With SCAN, we obtain for the platinum silicide Pt₃Si (space group Pm3̄m) a volume of 14 Å³ per atom. With MACE-MPA-0 (machine-learned potential), we obtain for the gold tin bismuth antimonide Au₃SnBiSb (space group Cmcm) a volume of 25 Å³ per atom. Calculations on intermetallic Ta₄Mo₃ (space group P6/mmm) with r2SCAN+rVV10 yield a volume of 17 Å³ per atom. Calculations on chromium tetraphosphide (space group Immm) with DFT-r2SCAN (remark: doubtful: it relaxed to a cell whose proportions differ from the given one's by over 8%) yield a volume of 20 Å³ per atom. Calculations on intermetallic CaAu₄ZnIn (space group I4̄m2) with SevenNet-l3i5 (machine-learned potential) yield a volume of 20 Å³ per atom. Calculations on SrPt2Au3 (space group P6/mmm) with BEEF-vdW yield a volume of 21 Å³ per atom. With PET-OMat-S (machine-learned potential), we obtain for Ba₄PBr₅ (space group Immm) a volume of 41 Å³ per atom. Calculations on B₃P₂Sb (space group P3m1) (-1.5% biaxial strain parallel to (0001)) with DFT-PBEsol yield a volume of 13 Å³ per atom. With DFT-r2SCAN, we obtain for the magnesium cadmium zinc selenide Mg₃Cd₂ZnSe₆ (space group P4̄m2) a volume of 26 Å³ per atom. Calculations on the dysprosium iridium silicide DyIrSi₃ (space group I4mm) (-1% uniaxial strain parallel to [100]) with DFT-r2SCAN (remark: doubtful: the cells may be in different spin or electronic states, so their differences needn't come from the stated change) yield a volume of 17 Å³ per atom. Calculations on Bi₂Ba₂O₂TeS₂ (space group C2/m) with DFT-PBEsol yield a volume of 26 Å³ per atom. Calculations on MoV4 (space group I4/m) with MACE-MPA-0 (machine-learned potential) yield a volume of 14 Å³ per atom. With DFT (LDA), we obtain for the indium selenide In₃Se₂ (space group C2/m) a volume of 25 Å³ per atom. In the lab, YNbO4 (C2/c) shows a volume of 12.22 Å³/atom (diffraction). Calculations on yttrium niobate (space group I4₁/amd) with DFT-PBEsol yield a volume of 14 Å³ per atom. Calculations on r-boron monosulfide with r2SCAN+D4 yield a volume of 14 Å³ per atom. Calculations on Co3CuAl2 (space group P4mm) with DFT-PBEsol yield a volume of 11 Å³ per atom.